{"compound": "Hf3Si3N8", "space_group": "C2, monoclinic", "system": "under biaxial strain of +0.5% in the (001) plane", "method": "PET-OMAD-S+D3(BJ) (machine-learned potential)", "volume [A^3/atom]": 11.4}
{"compound": "RuAl2", "space_group": "Cmcm", "method": "r2SCAN+SOC", "volume [A^3/atom]": 13.7}
{"compound": "NaBaTiBiO6", "space_group": "F-43m, cubic", "system": "under biaxial strain of -1% in the (001) plane", "method": "r²SCAN", "volume [A^3/atom]": 13.1}
{"compound": "Cs3Rb2CuBiSb", "space_group": "R3m, rhombohedral", "system": "6 GPa", "method": "r²SCAN", "volume [A^3/atom]": 34.1}
{"compound": "CoRh3As4S4", "space_group": "R3, rhombohedral", "method": "GGA-PBEsol", "volume [A^3/atom]": 15.4}
{"compound": "W2Cu5Pt7Pd2 intermetallic", "space_group": "I-42m, tetragonal", "method": "EAM (force field)", "volume [A^3/atom]": 14.1}
{"compound": "Hg2CdSeTe2", "space_group": "P3m1, trigonal", "method": "GGA-PBEsol", "volume [A^3/atom]": 32.4}
{"compound": "Ba2CaUO6", "space_group": "Fm-3m", "method": "HSE", "volume [A^3/atom]": 16.4}
{"compound": "Rh2Al3 intermetallic", "space_group": "I4/mmm, tetragonal", "method": "r²SCAN", "volume [A^3/atom]": 13.7}
{"compound": "Ti2CoNi intermetallic", "space_group": "I4/mmm, tetragonal", "method": "PET-OMat-S (machine-learned potential)", "volume [A^3/atom]": 13.4}
{"compound": "ScAu4As2 (scandium gold arsenide)", "space_group": "P42/mnm, tetragonal", "method": "GGA-PBEsol", "volume [A^3/atom]": 18.6}
{"compound": "Lu2TeS", "space_group": "R3m, rhombohedral", "method": "HSE", "volume [A^3/atom]": 23.1}
{"compound": "chlorotrifluoromethane", "space_group": "Cmc21, orthorhombic", "system": "6 GPa", "method": "r2SCAN+rVV10", "volume [A^3/atom]": 11.9}
{"compound": "Y2AlBN4", "space_group": "P-6m2", "method": "GGA-PBEsol", "volume [A^3/atom]": 14.0}
{"compound": "body-centered cubic vanadium", "system": "under biaxial strain of +2% in the (111) plane", "method": "MEAM (force field)", "volume [A^3/atom]": 14.2, "observed": "unstrained V (Im-3m): volume 13.83 Å³/atom (298 K, diffraction)"}
{"compound": "Ni8Ga intermetallic", "space_group": "I4/mmm, tetragonal", "method": "HSEsol", "remark": "doubtful", "volume [A^3/atom]": 10.8}
{"compound": "trimanganese silicide", "space_group": "Fm-3m, cubic", "system": "under biaxial strain of +0.5% in the (001) plane", "method": "GGA-PBEsol", "remark": "doubtful", "volume [A^3/atom]": 10.8, "observed": "unstrained Mn3Si (Fm-3m): volume 11.71 Å³/atom (diffraction)"}
{"compound": "hexagonal nickel selenide", "space_group": "P63/mmc, hexagonal", "method": "DFT-LDA", "volume [A^3/atom]": 14.3, "observed": "volume 15.51 Å³/atom (diffraction)"}
{"compound": "LaY2In3Se6 (lanthanum yttrium indium selenide)", "space_group": "C2/m, monoclinic", "system": "C2/m-ordered, unlike-pair fraction 56%", "method": "PET-OMat-S (machine-learned potential)", "volume [A^3/atom]": 30.1}
{"compound": "Rb2LiCrI6", "space_group": "P-3m1", "system": "-1.5% biaxial strain in the (0001) plane", "method": "GGA-PBEsol", "volume [A^3/atom]": 36.0}
{"compound": "GeC2N4", "space_group": "Pn-3m", "method": "PET-OMat-S (machine-learned potential)", "volume [A^3/atom]": 23.6}
{"compound": "CCl3F3Si", "space_group": "C2/m", "system": "at 1 GPa", "method": "DFT-LDA", "volume [A^3/atom]": 17.2, "observed": "CCl3F3Si (C2/m) at ambient pressure: volume 21.24 Å³/atom (diffraction)"}
{"compound": "Mo6SnSi (molybdenum tin silicide)", "space_group": "P4/mmm, tetragonal", "method": "GGA-PBEsol", "volume [A^3/atom]": 15.4}
{"compound": "AuAg4Zn4 intermetallic", "space_group": "I4/mmm, tetragonal", "method": "DFT-LDA", "remark": "doubtful: it relaxed to a cell whose proportions differ from the given one's by over 8%", "volume [A^3/atom]": 14.6}